First-principles data

Q: What does SOGGA give for NaKRbP (space group P6_3mc)?
A: The bulk modulus is 17 GPa.

Q: What does PBEsol give for Cs2CdZnF6 (space group Fm-3m)?
A: The theoretical bandgap is 3.33 eV.

Q: What does r²SCAN give for CoSe2 (cobalt diselenide) (space group C2/m)?
A: The length of lattice vector a is 17.84 angstrom, the unit-cell parameter b is 3.542 angstrom, the c-axis lattice parameter is 4.883 angstrom, the density is 7.005 g/cm³, the nearest-neighbor distance averaged over all atoms is 2.349 angstrom and the conventional unit cell angle β is 90.36 °.
In experiments on CoSe2 (trogtalite, Pa-3), the density is 7.12 g/cm³ (calculated from X-ray cell).

Task: estimate the rev-vdW-DF2 result for beta-divanadium pentoxide (space group P2_1/m) (+2% biaxial strain parallel to (001), zero out-of-plane strain).
Answer: hole effective mass (harmonic mean over directions) 2.403 m0, strain energy E_s 6.938 meV atom⁻¹ and average in-plane stress (σ_xx + σ_yy)/2 (tensile > 0) 5.012 GPa

Q: What does HSE06 give for Pb2SnHgTe4 (space group P2/m)?
A: The D(E) averaged from about 0.2 eV below to about 0.2 eV above E_F is 0.146 states/eV per atom.

Task: estimate the LDA result for RbAgSiBr6 (space group P312).
Answer: average volume per atom 31.0 Å3/atom

Q: What does PBEsol give for Al4Pd3AgCa2 (space group P-4m2)?
A: The formation energy from the elements is -0.64 eV/atom.

Q: What does PBEsol give for RhCoCuF6 (space group P312) (magnetic moments in a 120° spiral)?
A: The nearest-neighbor distance averaged over all atoms is 2.034 angstrom.

Task: estimate the r²SCAN result for RuBiO3 (space group Pm-3m).
Answer: magnetic moment per atom 0.22 Bohr magnetons per atom

Q: What does HSE06 give for MgCaPH (space group R-3m) (+2% biaxial strain parallel to (0001), zero out-of-plane strain)?
A: The electron effective mass is 0.48 m0.

Q: What does HSE06 give for Bi4Hf5 (space group I4/m) (-0.8% (001) biaxial strain)?
A: The average volume per atom is 25.8 Å3/atom.

Task: estimate the PBEsol result for HgPb2SSe2 (space group Cmc2_1).
Answer: density 8.217 g/cm³, nearest-neighbor distance averaged over all atoms 2.688 angstrom, length of lattice vector a 17.07 angstrom, unit-cell parameter b 6.143 angstrom, c-axis lattice parameter 6.207 angstrom and mean bond length between the Pb site and its 4 nearest neighbours 2.960 angstrom

Task: estimate the LDA result for ReMoS3Se (space group P3m1).
Answer: D(E) averaged from about 0.2 eV below to about 0.2 eV above E_F 0.615 states/eV per atom and max. atomic spin moment m_s 0.000 Bohr magnetons

Task: estimate the PET-MAD-S 1.6 (machine-learned potential) result for GaB2P3 (space group Imm2).
Answer: Debye temperature Θ_D from the average sound velocity 720.6 K

Task: estimate the TM result for SbSe (space group Imm2) (-3% (010) biaxial strain).
Answer: D(E) averaged from about 0.2 eV below to about 0.2 eV above E_F 0.090 states/eV per atom

Task: estimate the PET-MAD-S 1.6+D3(BJ) (machine-learned potential) result for AuCl3 (auric chloride) (space group P2_1/c) (+1.5% (001) biaxial strain).
Answer: average volume per atom 25.9 Å3/atom
When unstrained AuCl3 (P21/c) is measured, the volume is 26.81 Å³/atom (diffraction).

Task: estimate the HSE06 result for TiSnPb2O6 (space group Fm-3m) (+0.75% (001) biaxial strain).
Answer: theoretical bandgap 3.62 eV

Q: What does BEEF-vdW give for Pb2AcNaS4 (space group Cccm) (remark: doubtful: it includes the strain energy of another functional's geometry)?
A: The formation energy from the elements is -1.28 eV/atom.

Task: estimate the vdW-DF3-opt1 result for In3Al3P2As4 (space group P3m1).
Answer: hole effective mass (harmonic mean over directions) 0.126 m0

Q: What does rSCAN give for LaAuAl (space group P-6m2)?
A: The D(E) averaged from about 0.2 eV below to about 0.2 eV above E_F is 0.810 states/eV per atom and the avg. Fermi velocity v_F is 3.531 10⁵ m/s.

Q: What does PET-OMat-S (machine-learned potential) give for Zn2Mg2S3Te (space group R3m)?
A: The minimum optical phonon frequency ω_min at the Γ point (imaginary modes negative) is 37.74 1/cm.

Task: estimate the HSE06 result for GaCrF6 (space group P-3).
Answer: density 3.985 g/cm³, nearest-neighbor distance averaged over all atoms 1.902 angstrom, length of lattice vector a 5.081 angstrom and c-axis lattice parameter 13.18 angstrom

Task: estimate the HSE06 result for K2BaIrO4 (space group I-4m2) (-2% biaxial strain in the (001) plane).
Answer: magnetic moment per atom 0.00 Bohr magnetons per atom

Task: estimate the PBEsol+DMFT result for ZnPd2Co (space group P4mm) (-0.75% (001) biaxial strain).
Answer: maximum long-time d-shell magnetic moment in the paramagnetic phase 1.515 Bohr magnetons, largest equal-time local magnetic moment of any d shell 1.795 Bohr magnetons and quasiparticle mass renormalisation 6.667